compound; space group; system; measured; functional; calculated band gap [eV]
Li3MnSn2O7; #15; -; -; r2SCAN+U; 1.83
Ca2NF; #227; -; -; DFT-HSE06; 3.00
cristobalite-like BPO4; -; start: r²SCAN; -; GW (G0W0 from r2SCAN); 11.25
CsPH2; #11; -; -; DFT-r2SCAN; 2.37
CuTa2WS6; P6322; -; -; DFT-PBE; 0.00
AcCl2F; #12; -; -; optB86b-vdW; 4.88
FeCrO2(OH)2; #14; -; -; r2SCAN+rVV10; 0.92
Na4NH2(NH2); #8; -; -; an optimally tuned hybrid; 3.51
kappa-Hf9Mo4B; -; -; -; DFT-r2SCAN; 0.00
AcTe; #225; -; -; r2SCAN+rVV10; 0.00
CsYCdSe3; Cmcm; -; optical gap 2.54 eV (for light along the 11.1 Å axis, at an unstated temperature, by optical absorption, on a single crystal); DFT-HSE06; 3.10
SrLu2Ga2O7; #139; -; -; DFT-r2SCAN; 4.31